lithium barium phosphate (space group I4̄); r2SCAN; volume per atom: 14 Å^3/atom
Ho₅In₃ (space group I4/mcm); r2SCAN; volume per atom: 27 Å^3/atom
CeNp₃O₈ (space group Cmmm); r2SCAN; net spin moment: 0.8 μ_B/atom
B₈Ta₉W₂ (space group Immm); PBE; formation enthalpy: -0.7 eV/atom
AlBaSi (space group P6̄m2); r2SCAN; ρ: 3.82 g/cc; formation energy with respect to competing phases: -31 meV per atom; cohesive energy (E_coh): 3.90 eV/atom; density of states at the Fermi level: 0.47 per eV per atom
Eu2ScNbO6 (space group C2/m); r2SCAN; ρ: 6.90 g/cc; formation energy with respect to competing phases: 7 meV per atom; cohesive energy (E_coh): 6.59 eV/atom
CaNi5GeSi2 (space group Cmcm); r2SCAN; net spin moment: 0.0 μ_B/atom
Na2OsTaO6 (space group C2/m); r2SCAN+rVV10; net spin moment: 0.0 μ_B/atom
Co3NiB4 (space group Pmm2); r2SCAN; elastic shear modulus: 152 GPa; modulus of elasticity: 391 GPa
CoAuSb2 (space group P-3m1); r2SCAN (remark: the magnetic order is undecided); largest local moment: 0.63 μB; μ_0M_s: 0.09 T; absolute spin polarisation at the Fermi level: 12 %; energy of the lowest non-ferromagnetic order relative to the ferromagnetic state: 3 meV per magnetic atom
CuLuO₂ (space group R3̄m); an estimate of Ce³⁺'s light (PBEsol ΔSCF and a learned potential's force constants, scaled to measurement); est. Ce(III) 5d-to-4f transition energy in emission: 2.60 eV
Ni2SeBr2 (space group P63/mmc); r2SCAN+rVV10; formation enthalpy: -0.6 eV/atom
K2AgAu (space group Cmcm); r2SCAN; volume per atom: 30 Å^3/atom
CaNiRu2B2 (space group Imma); r2SCAN; ρ: 7.17 g/cc; cohesive energy (E_coh): 5.62 eV/atom; density of states at the Fermi level: 0.39 per eV per atom
As₂Mn (space group P2₁/c); r2SCAN; ρ: 6.07 g/cc; formation energy with respect to competing phases: 43 meV per atom; cohesive energy (E_coh): 3.24 eV/atom; density of states at the Fermi level: 0.18 per eV per atom
I₆TiV (space group P3̄1m); r2SCAN+rVV10; largest local moment: 2.35 μB; μ_0M_s: 0.00 T; energy of the lowest non-ferromagnetic order relative to the ferromagnetic state: -45 meV per magnetic atom
NaO₆OsPr₂ (space group P2₁/c); HSE06 (remark: 4f levels left out); computed VBM–CBM gap: 2.7 eV
Mn3GaN (space group Pm-3m); r2SCAN; volume per atom: 13 Å^3/atom [lab value: volume = 11.85 Å³/atom (diffraction)]
sodium niobium oxide (space group Im3̄); r2SCAN; ρ: 4.61 g/cc; formation energy with respect to competing phases: 11 meV per atom; cohesive energy (E_coh): 5.94 eV/atom [lab value: NaNbO3 (orthorhombic, Pbcm): density = 4.55 g/cm³]
Cu₂O₄Zn (space group Fd3̄m), bands: r2scan; r2SCAN; bandwidth W of the frontier d manifold: 1.59 eV; t_max (frontier d bands): 0.122 eV; variation in orbital energy among the frontier d orbitals: 0.00 eV
I₁₀La₆Pd (space group P1̄); HSE06; computed VBM–CBM gap: 0.2 eV
F₆NiPdTl₂ (space group P4/mmm); r2SCAN+U; net spin moment: 0.0 μ_B/atom
thorium tritelluride (space group P2₁/m); rev-vdW-DF2; ρ: 7.26 g/cc [lab value: density = 7.44 g/cm³ (ZrSe3 type, monoclinic, X-ray density, X-ray diffraction)]
Au2ICl (space group I41md); DD-r2SCANH with spin-orbit coupling; computed VBM–CBM gap: 3.0 eV
KGdGeS4 (space group P21); PBE; ρ: 3.53 g/cc; formation energy with respect to competing phases: -17 meV per atom; cohesive energy (E_coh): 4.20 eV/atom
ThZr2O6 (space group Pmmn); r2SCAN; ρ: 7.57 g/cc; cohesive energy (E_coh): 7.61 eV/atom
AgS₂Se (space group C2); PBE; volume per atom: 24 Å^3/atom
Cs₂F₆Pd (space group Fm3̄m); r2SCAN; formation enthalpy: -2.4 eV/atom
Au₃Nd₃Sb₄ (space group I4̄3d); r2SCAN+rVV10 (remark: 4f moments left out); net spin moment: 0.0 μ_B/atom
NaS₂V (space group Cm); HSE06; computed direct gap E_g^dir: 1.70 eV
EuHfO2(PO4) (space group Fmm2); the free ion's multiplets; μ_eff (free f ion, 300 K): 3.1 μB
MnTcO3 (space group R-3); r2SCAN+U; net spin moment: 0.0 μ_B/atom